Crystal & Space group & Theory & Remark & Average volume per atom [Å3/atom] & experiment \\
\hline
cesium potassium hafnium telluride (Cs$_3$KHf$_4$Te$_8$) & R3m, No. 160 & PBEsol & - & 32.0 & - \\
Ca4FeNi2C5 & C2/m & HSE06 & not the ground state; doubtful: the cell isn't fully relaxed & 16.2 & - \\
mercury zinc sulfide (HgZnS$_2$) & Pna2$_1$, No. 33 & HSE06 & - & 22.7 & - \\
Zr2NiGeSi & C2/m & PBEsol & - & 16.1 & - \\
Sn$_2$Pb$_2$SeTe$_3$ & Cmmm, No. 65 & r2SCAN & - & 32.4 & - \\
Fe-Co compound FeCo$_4$ & I4/m, No. 87 & r2SCAN & - & 11.1 & - \\
AlGaInScO$_6$ & R3, No. 146 & r2SCAN & - & 10.3 & - \\
Au-Ag compound AuAg$_5$ & P$\bar{6}$2m, No. 189 & PBEsol & - & 16.7 & - \\
α-Na$_3$SbS$_4$ & - & r2SCAN+D3(BJ)-ATM & - & 22.6 & volume 23.39 Å³/atom (diffraction) \\
Lu-Sc-Ru-Al compound Lu$_5$ScRu$_4$Al$_2$ & I4/mmm, No. 139 & PBEsol & - & 18.6 & - \\
Ga$_2$IrFe$_2$RuTi$_2$ & P$\bar{4}$m2, No. 115 & PBEsol & - & 12.9 & - \\
hafnium nitride (HfN) & P6$_3$/mmc, No. 194 & PET-MAD-S 1.6 (machine-learned potential) & - & 11.5 & HfN (Fm-3m): volume 11.53 Å³/atom (diffraction) \\